In experiments on ZnO (P63mc), the Poisson's ratio is 0.351 (ceramic, 298 K, 0.5% porosity), the transverse speed of sound is 2.86 km/s (298 K) and the Debye temperature is 440 K (calorimetric, adiabatic calorimetry below 20 K). In experiments on ZnO (zincite, P63mc), the longitudinal speed of sound is 6.4 km/s. Calculations on zinc-blende ZnO with DFT-PBEsol yield a Voigt-Reuss-Hill Poisson ratio ν_VRH of 0.379, an isotropic aggregate VP of 5.888 km s⁻¹, a transverse wave speed cT in a polycrystalline solid of 2.600 km s⁻¹ and a Debye characteristic temperature from elastic data of 384.1 K.
Calculations on 211 MAX phase vanadium aluminium carbide (-0.5% biaxial strain parallel to (11-20)) with MACE-MPA-0 (machine-learned potential) yield a cell volume per atom of 12.0 Å^3/atom.